- rhombohedral Au₄In₂Sb(112̄0) surface (space group No. 166), 5.4 Å film: HSE06 hybrid DFT work function 4.48 eV
- YbFe2Ge2 (space group I4/mmm), (100) surface, 3.9 Å film: HSE06 hybrid DFT density of states within about 0.2 eV of the Fermi level 0.418 states/eV per atom, spin polarisation near the Fermi level 25.89 %
- monoclinic Hf₄Co₂Ni₂SiGe₇ (space group No. 8): r2SCAN meta-GGA volume 15.2 Å³ per atom
- monoclinic Cu₂Bi₅O₁₂ (space group No. 12), V_Bi (q = 0) (site 2 of 3), 38-atom cell: PBEsol+DMFT largest lasting moment of a d shell in the paramagnet 0.606 μB, largest instantaneous moment of a d shell 1.007 μB
- HfZrNb2N4 (space group P3m1), neutral Hf vacancy, 32-atom cell, from the pure elements: DFT (PBEsol) defect formation energy 3.20 eV
- tetragonal Ca₂MgZnBi₄ (space group No. 119), Zn_Bi (q = 0) (4-fold site), 32-atom cell: WC (remark: doubtful) density of states within about 0.4 eV of the Fermi level 0.286 states/eV per atom
- GaS (space group Pnnm), (010) surface, 9.3 Å film: HSE06 hybrid DFT (remark: doubtful) work function 4.80 eV [measured: GaS (P63/mmc): work function 5.8 eV (ultraviolet photoemission in ultrahigh vacuum)]
- Pt2CuAl (space group P4/mmm), Ga substituting for Cu, 1 in 8: rev-vdW-DF2 (remark: doubtful: it includes the strain energy of another functional's geometry) substitution energy -0.38 eV
- monoclinic MgZn₅S₃Se₃ (space group No. 8), Au_Zn (site 4 of 5), 1 in 15: r2SCAN meta-GGA substitution energy 2.75 eV
- hexagonal Mg₃Y₃Pt₂Al (space group No. 189): rVV10 (remark: doubtful: it includes the strain energy of another functional's geometry) energy of formation -0.71 eV per atom
- rhombohedral HgCrF₆ (space group No. 148), Cd_Hg, 1 in 4: r2SCAN+rVV10 (remark: doubtful: the run may have ended in a false, metastable or unconverged electronic or spin state) largest spin moment on one atom 1.855 μB
- trigonal RuI₃ (space group No. 162), 2D sheet, 2 layers: DFT-LDA (remark: doubtful) work function 5.31 eV
- tetragonal RbCuCl₃(1 0 0) surface (space group No. 140), 7.0 Å film: DFT (PBEsol) (remark: doubtful: the k-mesh, or the interpolation on it, may be too coarse) density of states within about 0.2 eV of the Fermi level 0.063 states/eV per atom
- tetragonal MnFeNi₆ (space group No. 123), Co_Ni (site 5 of 5), 8.33% Co: MS1 density of states within about 0.4 eV of the Fermi level 0.507 states/eV per atom, spin polarisation near the Fermi level -24.46 %, net spin moment of the cell 22.13 μB, largest spin moment on one atom 3.533 μB
- tetragonal B₂AsP (space group No. 115): DFT-LDA energy of mixing from BP and BAs in the F-43m structure 13.78 meV/atom
- La2GaAl5 (space group Amm2), (010) surface, 9.9 Å film: r2SCAN+SOC (remark: doubtful: it includes the strain energy of another functional's geometry) surface energy 1.20 J/m²
- hexagonal Hf₃Cu₂Zn₃ (space group No. 189), Fe_Cu, 1 in 6: DFT (PBEsol) substitution energy -0.72 eV
- rhombohedral CdS(112̄0) surface (space group No. 160), 6.2 Å film: HSE06 hybrid DFT calculated band gap 2.92 eV [measured: bulk CdS (phase not stated): band gap 2.4 eV (direct, bulk)]
- hexagonal Sc₃ZnO (space group No. 176), V_O (q = 0), 30-atom cell, from the pure elements: MACE-MPA-0 (machine-learned potential) defect formation energy 6.23 eV
- tetragonal Zr₂TiO₆(0 0 1) surface (space group No. 136), 14.1 Å film: OFR2 electron affinity 1.77 eV
- MgNiO3 (space group Pnma), (001) surface, 4.9 Å film: HSE06 hybrid DFT electron affinity 5.51 eV
- BaZn2Bi2 (space group I4/mmm), neutral Ba interstitial, 25-atom cell: r2SCAN meta-GGA density of states within about 0.4 eV of the Fermi level 0.319 states/eV per atom
- cubic RbBi₂ (space group No. 227), Arᵢ (q = 0), 24-atom cell, Bi-rich: DFT (PBEsol) defect formation energy 2.41 eV
- VPt₃, (001)-cut slab, about 9 Å thick ({0001} on the underlying hexagonal axes), with Rh for the outermost Pt: DFT (PBEsol) mean distance to the nearest neighbour 2.541 Å, height between the outermost atoms 6.566 Å, distance from a replaced site to the nearest atom of the rest of the film 2.505 Å